When CsCdCl3 (Pm-3m) is measured, the volume is 28.12 Å³/atom (diffraction). Calculations on cubic caesium cadmium chloride with PBEsol+D3(BJ) yield a V/N of 27.3 Å^3/atom.